Benchmark for monoclinic WO2 (P21/c)

Formation energy: calculated: r2SCAN+U -1.978 eV/atom; revTPSS -1.861 eV/atom; LDA -2.312 eV/atom; rVV10 -2.103 eV/atom; RPA, on the r2SCAN structure -1.99 eV/atom; r²SCAN -2.095 eV/atom; HSE06+D3 -1.844 eV/atom; PBE0 -1.888 eV/atom; BEEF-vdW, with its ensemble's spread -1.87 eV/atom; GGA-PBEsol -2.01 eV/atom; B3LYP -2.087 eV/atom; HSE -1.883 eV/atom; GGA-PBE -1.906 eV/atom; PET-OMATPES (a learned potential that was trained on r2SCAN), at its own relaxed structure and not DFT's -2.004 eV/atom | expt.: -570 kJ/mol, or -1.97 eV/atom (formation enthalpy, 298 K); -589.6 kJ/mol, or -2.037 eV/atom (formation enthalpy, 298 K, Kubaschewski thermochemical tables); -563 kJ/mol, or -1.95 eV/atom (formation enthalpy, 298 K); -590 kJ/mol, or -2.04 eV/atom (formation enthalpy, monoclinic)
Cohesive energy: calculated: r²SCAN 6.64 eV/atom; r2SCAN+rVV10 6.84 eV/atom; RPA, on the r2SCAN structure 6.44 eV/atom | expt.: 6.6854 eV per atom (monoclinic, 0 K); 6.63 eV per atom (atomization enthalpy at 298 K, from measured heats, thermochemical cycle)
Density: calculated: HSE 10.86 g/cm³; r²SCAN 10.77 g/cm³; r2SCAN+U 10.46 g/cm³; r2SCAN+rVV10 10.84 g/cm³; rev-vdW-DF2 10.66 g/cm³ | expt.: 10.82 g/cm³ (MoO2 type, monoclinic, X-ray); 10.8 g/cm³; 11.05 g/cm³; 11 g/cm³
Volume: calculated: PBE0 11.01 Å³/atom; BLYP 11.66 Å³/atom; optB86b-vdW 11.19 Å³/atom; revTPSS 11.16 Å³/atom; GGA-PBEsol 11.02 Å³/atom; PET-OMATPES (a learned potential that was trained on r2SCAN), at its own relaxed structure and not DFT's 11.16 Å³/atom; r²SCAN 11.09 Å³/atom; GGA-PBE 11.33 Å³/atom; r2SCAN+rVV10 11.02 Å³/atom; r2SCAN+D4 11.04 Å³/atom; BEEF-vdW 11.42 Å³/atom; r2SCANh 11.01 Å³/atom; HSE 11 Å³/atom; LDA 10.8 Å³/atom | expt.: 11.09 Å³/atom (diffraction)